Simulation summary

[rev-vdW-DF2] tetragonal ZrCuBi (P4/nmm): magnetic moment per atom = 0.00 μ_B/atom
[hybrid DFT (HSE06)] hexagonal RbNbS2 (P6_3/mmc): calculated electronic band gap = 1.24 eV
[revTPSS] cubic VFe3 (Fm-3m): density = 8.09 g/cm^3, N(E_F) = 0.48 per eV per atom
[Boltzmann equation in r2SCAN+rVV10] PtGeS (Pca21), temperature: 300, grain: 20: isotropic average of the lattice thermal conductivity tensor at 300 K (Boltzmann transport, r2SCAN meta-GGA) = 25.70 W/(m K), lattice thermal conductivity along the least conductive direction at 300 K (BTE, r2SCAN) = 21.95 W/(m K), lattice thermal conductivity anisotropy ratio κ_max/κ_min at 300 K (BTE, r2SCAN) = 1.32, mean relative phonon linewidth at 300 K (BTE, r2SCAN) = 0.26 %, relative coherence contribution to the lattice thermal conductivity at 300 K (BTE, r2SCAN) = 0.19 %, mean phonon thermal conductivity κ_ph at 300 K and 20 nm grain size calculated using r2SCAN with van der Waals corrections = 4.14 W/(m K)
[DFT (r2SCAN)] monoclinic Cs3TaNb2O6F6 (Pc): e_33,max = 4.27 C m⁻², largest d_33 over all crystal orientations = 52.8 pC/N, maximum piezoelectric voltage constant g_33 = 128.3 mV m/N, maximum shear piezoelectric coefficient = 78.4 pC/N, hydrostatic charge constant (d_h) = 11.9 pC/N, highest piezoelectric coupling k² for thickness-longitudinal vibration = 46.7 %
[DFT (r2SCAN)] tetragonal CaLaInO2 (I4mm): density = 4.80 g/cm^3, E_compound − E_competing phases = 270 meV atom⁻¹, cohesive energy = 5.22 eV/atom, N(E_F) = 0.27 per eV per atom
[Meep, on r2SCAN with the gap of HSE06] tetragonal Mg2Cd2Te3I2 (I-4m2), gap: HSE06, wavelength: 201, period: 104, width: 31, height: 156: polarization extinction ratio (PER) of the wire grid at 201 nm = 31.0 dB, transmission of the wire grid at 201 nm = 27 %
[hybrid DFT (HSE06)] rhombohedral MgPt3O6 (R3): calculated electronic band gap = 2.10 eV
[r2SCAN+D4] PNS (P212121): density = 2.57 g/cm^3, E_compound − E_competing phases = 115 meV atom⁻¹
[r2SCAN+U] Ra2BaCoO4(O2) (P-1): max. atomic moment = 2.94 μ_B, magnetic polarization J = 0.00 T, magnetic energy difference ΔE = E_other − E_FM (lowest-energy other order) = -4 meV per magnetic atom
[DFT-PBEsol] hexagonal Ni6Si2B (P-62m): average volume per atom = 10.0 Å³ per atom; vs measured: volume 10.38 Å³/atom (diffraction)
[DFT (r2SCAN)] Th6Mn23-type Zr6Fe23 (Fm-3m): mean linear thermal expansion coefficient at 300 K within the full quasi-harmonic approximation (r2SCAN) = 9.8 ppm/°C, proportion of the positive part of the thermal expansion coefficient α at 300 K cancelled by phonons with Grüneisen parameter γ < 0, from the r2SCAN functional = 0.00 %
[DFT (r2SCAN)] AgGaSi2P4 (I-4): average volume per atom = 19.5 Å³ per atom
[hybrid DFT (HSE06)] cubic RaZrO3 (Pm-3m): calculated minimum direct band gap = 4.84 eV
[DFT (r2SCAN)] Hf3C2N (P-3m1): G = 202 GPa, tensile modulus = 479 GPa
[r2SCAN+U] FeAsO4 (P2/c): density = 5.56 g/cm^3; vs measured: FeAsO4 (monoclinic, P21/c): density 4.32 g/cm³ (single crystal, specific gravity)
[DFT-PBEsol] tetragonal BaTe2 (I4/mmm): magnetic moment per atom = 0.00 μ_B/atom
[hybrid DFT (HSE06)] tetragonal Sn3Ge4Si (I-42m): calculated minimum direct band gap = 0.53 eV
[DFT (r2SCAN)] LiYF4 (I41/amd): G = 29 GPa, tensile modulus = 79 GPa; vs measured: LiYF4 (I41/a): shear modulus 32 GPa, Young's modulus 76 GPa (laser rod material)
[DFT (r2SCAN)] tetragonal CaIn4Pb5 (P4/mmm), (001)-oriented surface: surface energy σ = 0.31 J/m^2
[r2SCAN+rVV10] tetragonal MgCd2Sb2 (P4_2/nmc): average volume per atom = 29.8 Å³ per atom
[DFT (r2SCAN)] cubic Nb6IrAl (Pm-3), (321)-oriented surface: vacuum work function = 3.81 eV
[r2SCAN+U] orthorhombic PbCuGe2O6 (Pbca): density = 6.72 g/cm^3, E_compound − E_competing phases = 40 meV atom⁻¹
[DFT (r2SCAN)] orthorhombic LaScSe3 (Pnma): density = 5.38 g/cm^3, E_compound − E_competing phases = -10 meV atom⁻¹, cohesive energy = 5.29 eV/atom
[r2SCAN, with independent particles] cubic Sc4Rh7As6 (Im-3m): k (film, λ = 365 nm) = 2.68, n_film(365 nm) = 2.96
[DFT (r2SCAN)] tetragonal FeGa (P4/mmm), (101)-oriented surface: surface energy σ = 1.16 J/m^2
[DFT (r2SCAN)] cubic SiO2 (I-43m): E_form = -3.01 eV/atom; vs measured: SiO2 (P3121): formation enthalpy -910.9 kJ/mol (298 K, Kubaschewski thermochemical tables)
[DFT (r2SCAN)] orthorhombic BaMn2NHTe2 (Imm2): density = 4.86 g/cm^3, E_compound − E_competing phases = 128 meV atom⁻¹, cohesive energy = 3.74 eV/atom
[r2SCAN, for the best-conducting or the mean polarisation] Li5SiSb4 (C2/m): lowest plasmon excitation energy (polarization-averaged or polarized along the best-conducting direction) = 14.63 eV
[hybrid DFT (HSE06)] orthorhombic PdRe2O8 (Fddd): calculated electronic band gap = 3.10 eV
[r2SCAN+U] orthorhombic CdNiPd2O6 (Cmmm), temperature: 300: r²SCAN+U Boltzmann transport lattice thermal conductivity κ_lat along [001] at 300 K = 40.59 W/(m K), Δκ_lat/κ_lat on full isotopic enrichment of every element (r2SCAN+U, 300 K) = 4.0 %
[hybrid DFT (HSE06)] monoclinic TlNbO2F2 (Pc): calculated minimum direct band gap = 4.21 eV